Simulation summary

compound  space group  case  method  remark  result  experiment
monoclinic TaBiBa₂O₆(0 1 0)  -  6.1 Å thick layer  GGA-PBE  -  calculated bandgap 2.93 eV  TaBiBa2O6 (R-3): band gap = 3.2 eV (film, 40 nm, optical absorption)
GaTe (gallium telluride)  R3m  sheet, thickness of 3 layers  HSE06@PBE  -  calculated minimum direct energy gap 1.577 eV  GaTe (P63/mmc): smallest direct gap = 1.45 eV (film, optical transmission)
Tl₆TeO₆(0001)  R-3  7.5 Å thick layer  r²SCAN  doubtful: it includes the strain energy of another functional's geometry  specific surface energy 0.15 J/m²  -
CsYHgS3  Cmcm  -  r²SCAN  -  mass per unit volume 4.951 g cm⁻³; average nearest-neighbor distance 2.732 Å; unit cell dimension a 4.141 Å; cell parameter along the b axis 15.66 Å; unit-cell edge length c 10.73 Å; average distance d_avg from S to the 3 nearest atoms 2.693 Å  -
Sn2PtS6  P-3m1  N substituting for S (site 1 of 3), 1 in 24  GGA-PBE  -  maximum atom-resolved spin moment 0.293 Bohr magnetons  -
W₂CTa  R-3m  Ta-site Bi, 1 out of 7  r²SCAN  -  ΔE_sub 2.07 eV  -
W2Mo2Ge3Si5  Pm  neutral Mo vacancy (next to 5 Ge and 5 Si), 24-atom cell  r²SCAN  -  D(E) averaged from about 0.4 eV below to about 0.4 eV above EF 0.143 states/eV per atom  -
TiSc₂SiO₇  Cm  -  GGA-PBEsol  -  mass per unit volume 3.429 g cm⁻³; average nearest-neighbor distance 1.778 Å; unit cell dimension a 6.402 Å; cell parameter along the b axis 8.670 Å; unit-cell edge length c 4.952 Å; β (conventional cell) 101.7 degrees  -
NiTiGeSi(1 0 0)  Pmn2₁  7.7 Å thick layer  GGA-PBEsol  -  work function 4.35 eV  -
orthorhombic GeSe  -  sheet, thickness of 2 layers  HSE06@PBE  -  CBM depth below vacuum 3.32 eV  GeSe (Pnma): electron affinity = 4.27 eV (ionisation energy less the band gap)
TiMoAlC (titanium molybdenum aluminum carbide)  P-3m1  -  r²SCAN  doubtful: it includes the strain energy of another functional's geometry  E_form -0.54 eV atom⁻¹  -
ordered Ge₀.₁Si₀.₉  Cm  neutral Si-site vacancy (site 9 of 9), supercell size: 30 atoms  GGA-PBE  -  cell spin magnetic moment 0.001 Bohr magnetons; maximum atom-resolved spin moment 0.000 Bohr magnetons  -
Bi2Te2Se  R-3m  sheet, 2 layers  rev-vdW-DF2  -  VBM depth below vacuum 5.25 eV  -
Heusler AlRu₂Nb(1 1 0)  -  6.5 Å thick layer  r²SCAN  -  specific surface energy 2.79 J/m²  -
TiCrH (titanium chromium hydride)  Amm2  (0 1 0)-oriented surface, 8.0 Å thick layer  GGA-PBEsol  doubtful  D(E) averaged from about 0.2 eV below to about 0.2 eV above EF 0.950 states/eV per atom  -
ordered ZnSe₀.₈Te₀.₂(11-20)  R3m  4.0 Å thick layer  GGA-PBEsol  -  calculated minimum direct energy gap 2.932 eV  -